DFT results

formula	space group	case	method	remark	result	measured
LiCaScF6	P-6	-	hybrid DFT (HSE06)	-	formation energy per atom -3.8 eV per atom	-
bcc molybdenum	-	-	DFT (PBEsol)	-	N(E) within ~0.2 eV of E_F 0.617 states/eV per atom; average electron speed at the Fermi level 8.032 10⁵ m/s; polarization-averaged intraband plasma energy 8.848 eV; ⟨ρλ⟩ (orientational average) 5.854 10⁻¹⁶ Ω m²	plasma energy = 7.5 eV; Mo (Im-3m): product of resistivity and mean free path = 7.7 10⁻¹⁶ Ω m² (film, 295 K, by Fuchs' model, Fuchs-Sondheimer fit of resistivity against thickness)
zirconium tungsten nitride (ZrW₂N₃)	R32, rhombohedral	-	DFT (r2SCAN)	-	V/N 11 A^3/atom	-
indium gallium aluminum arsenide (InGa₅AlAs₇)	R3m, rhombohedral	-	DFT (PBEsol)	-	V/N 23 A^3/atom	-
MgSbS2Cl	C2/m	-	hybrid DFT (HSE06)	-	calculated E_gap 2.7 eV	-
ZrSc2Pt3Pd3In3	Imm2	+1% biaxial strain in the (100) plane	DFT (PBEsol)	-	V/N 17 A^3/atom	-
Hf₃Si₃N₈	R-3m, rhombohedral	-	r2SCAN+rVV10	-	V/N 11 A^3/atom	-
vanadium niobium nitride (V₃NbN₄)	Pmm2, orthorhombic	in the unit cell of Ta₃NbN₄	DFT (r2SCAN)	-	N(E) within ~0.2 eV of E_F 0.123 states/eV per atom	-
barium titanium manganese selenide (Ba₂TiMnSe₆)	P-3m1, trigonal	+2.25% biaxial (0001) strain at constant perpendicular cell length	DFT (LDA)	not the ground state	net magnetization 0.3 Bohr magnetons per atom	-
TaTiVCu	Ama2	-	hybrid DFT (HSE06)	-	N(E) within ~0.4 eV of E_F 0.666 states/eV per atom; highest Gamma-point phonon wavenumber of the calculated cell 353.1 1/cm; Ti₂VCu–Ta₂VCu mixing energy (P42/mmc endmembers as reference) 7.704 meV/atom	-
tungsten(VI) oxide	P2₁/c, monoclinic	-	DFT (PBEsol)	-	a-axis length 5.347 angstrom; b-axis length 5.298 angstrom; c lattice constant 7.709 angstrom; theoretical density 7.051 g/cm3; mean NN distance 1.796 angstrom; β (conventional cell) 90.12 deg	WO3 (triclinic, P-1): density = 7.16 g/cm³
Pb₂SnSSe₂	Fmm2, orthorhombic	-	DFT (PBEsol)	-	V/N 27 A^3/atom	-